rev-vdW-DF2 run on BaAsF (space group C2/m) finished: mean density of states in a window of roughly ±0.2 eV centred on E_F = 0.111 states/eV per atom
r2SCAN meta-GGA run on CrRh3 (space group Pm-3m), Ru substituting for Rh, 1 in 24 (remark: doubtful) finished: lattice parameter along the a axis = 3.786 Å, mean distance between the dopant and its 12 nearest neighbours = 2.669 Å, ΔV_atom/V_atom = 0.033 %
r2SCAN meta-GGA run on LaTlInBiSe4 (space group P2/m) finished: v_t (polycrystal) = 1.722 km s⁻¹, Debye characteristic temperature from elastic data = 181.8 K
HSE06 hybrid DFT run on monoclinic Ga2In2N3As (010) (space group #8), d_slab = 6.8 Å finished: calculated minimum direct band gap = 1.318 eV
DFT-LDA run on tetragonal ordered RbNa0.5Li0.5Te (space group #115), neutral sodium antisite on the lithium site, pure-element reservoirs, 24-atom supercell (remark: doubtful: it includes the strain energy of another functional's geometry) finished: energy of formation = 0.02 eV
DFT (PBEsol) run on cubic Sr2P (001) (space group #227), d_slab = 12.5 Å finished: mean density of states in a window of roughly ±0.2 eV centred on E_F = 0.540 states/eV per atom
optPBE-vdW run on monoclinic ordered Ga0.4Al0.3In0.3P0.4Sb0.6 (space group #8) (remark: doubtful: it includes the strain energy of another functional's geometry) finished: ΔE_f = -0.21 eV per atom
HSE06 hybrid DFT run on monoclinic Zn4Cd2S2Te3Se (space group #5) finished: ΔE_f = -0.53 eV per atom
r2SCAN meta-GGA run on orthorhombic ordered Hg0.5Zn0.5S (110) (space group #31), d_slab = 10.6 Å finished: electron affinity χ = 4.91 eV
r2SCAN meta-GGA run on orthorhombic IrY3 (space group #62) finished: ΔE_f = -0.62 eV per atom
mBEEF run on NbCu2 (space group P6/mmm), (11-20) surface, 4.2 Å film (remark: doubtful: it includes the strain energy of another functional's geometry) finished: surface energy σ = 1.95 J m-2
DFT (PBEsol) run on tetragonal MoRh2O6 (space group #136) finished: average volume per atom = 10.6 Å^3/atom [experiment: volume = 10.68 Å³/atom (diffraction)]